Computed values

compound & space group & case & experimental value & method & remark & result \\
\hline
Tl₃AsSe₃ & R3m, No. 160 & lattice fixed to that of Tl₃AsS₃ & unstrained Tl3AsSe3 (R3m): band gap = 1.3 eV & DFT-PBEsol & - & calculated electronic band gap 0.00 eV \\
spinel TiS₂ & - & (001) biaxial strain, ε = +2.25% & unstrained TiS2 (C6 (CdI2 type), P-3m1): optical gap = 0.7 eV (298 K, near-stoichiometric, slightly Ti-rich) & DFT-HSE06 & - & calculated electronic band gap 0.26 eV \\
1T-TiSe₂ & - & pressurized to 2 GPa & TiSe2 (1T, normal (undistorted) phase, P-3m1) at ambient pressure: band gap = 0.08 eV (single crystal, ARPES) & DFT-PBEsol & - & calculated electronic band gap 0.00 eV \\
Cr₂NiO₄ & Fd-3m, No. 227 & - & Cr2NiO4 (Fddd): ordered moment = 1.83 μB (for Ni, 2 K, neutron powder diffraction) & DFT-HSE06 & - & maximum site-projected spin moment 2.435 μ_B \\
CrTiC₂ & R-3m, No. 166 & +3% [11-20] uniaxial strain, lateral dimensions fixed & - & MACE-MPA-0 (machine-learned potential) & - & strain-induced change in total energy 10.56 meV per atom; stress along the uniaxial loading direction (positive for tension) 12.23 GPa \\
W3MoSe8 & P-6m2 & -0.5% biaxial strain in the (0001) plane & - & HSE06@PBE & - & calculated minimum direct band gap 1.994 eV \\
Ge2Si & Imm2 & at 2 GPa & - & DFT-PBEsol & without LO-TO splitting & highest optical phonon frequency at Γ 413 cm^-1 \\
GeHfO₄ & Cmmm, No. 65 & - & - & mBJ & - & electron effective mass m* 0.41 m0 \\
phenacite-type Ge₃N₄ & - & - & - & DFT-PBEsol & doubtful & directional harmonic mean hole mass ⟨1/mh*⟩⁻¹ 5.830 m0 \\
Zn₂MgSeTe₂ & Cm, No. 8 & - & - & DFT-r2SCAN & - & directional harmonic mean hole mass ⟨1/mh*⟩⁻¹ 0.359 m0 \\
SnRuAs2 & R3m & - & - & DFT-PBE & doubtful: it includes the strain energy of another functional's geometry & formation energy from the elements 0.14 eV per atom \\
hcp Ni & P6₃/mmc, No. 194 & - & a = 2.495, c = 4.088 Å (α, hcp, 298 K); Ni (Fm-3m): density = 8.9 g/cm³ (fibre) & DFT-PBEsol & - & mass per unit volume 9.367 g/cm^3; mean distance to the closest neighbouring atom 2.447 Å; a-axis lattice constant 2.447 Å; length of lattice vector c 4.014 Å; d_min(Ni–any atom) 2.447 Å \\